First-principles data

HSE06@PBE gives h-BN (space group P63/mmc) (-2.4% biaxial strain in the (0001) plane) a theoretical energy band gap of 5.02 eV. Measurements on unstrained BN (hexagonal, P63/mmc) find a band gap of 6.5 eV (approximate).
GW (G0W0 from PBE) gives cubic perovskite calcium titanate a theoretical energy band gap of 3.32 eV. Experiment gives CaTiO3 (Pnma) a band gap of 3.4 eV.
optB88-vdW predicts that hexagonal YAlO3 (space group P63/mmc) has a theoretical energy band gap of 3.63 eV.
HSEsol gives GeBi2Sb2S7 (space group P3m1, No. 156) a theoretical energy band gap of 0.92 eV.
PBE+D3 gives AlBNP (space group P-6m2) (-2% biaxial strain in the (0001) plane) a theoretical energy band gap of 0.34 eV.
DFT-PBEsol gives Hf2N2O (space group C2/c) a theoretical energy band gap of 2.02 eV.
optB88-vdW gives SnGeS2 (space group Cmc2_1, No. 36) a theoretical energy band gap of 0.95 eV.
GW (G0W0 from PBE) gives cuprite cuprous oxide (-3% uniaxial strain parallel to [111]) (remark: doubtful: the result may have an error that comes from the set-up or the analysis) a theoretical energy band gap of 1.04 eV. Experimentally, unstrained Cu2O (cuprite, Pn-3m) has a band gap of 2.17 eV.
DFT-PBE gives Ge3SiO8 (space group C2, No. 5) (+1% uniaxial strain parallel to [100]) a theoretical energy band gap of 3.60 eV.
PBE+D3(BJ) predicts that Al2S3 (space group R-3c) has a theoretical energy band gap of 2.43 eV. Measurements on Al2S3 (α, P61) find a band gap of 4.1 eV (300 K).
HSE06@PBE gives NaBi2NbO6 (space group P4mm, No. 99) a theoretical energy band gap of 2.58 eV.
r2SCAN+D3(BJ) predicts that Bi8Se3Te (space group P3m1) has a theoretical energy band gap of 0.00 eV.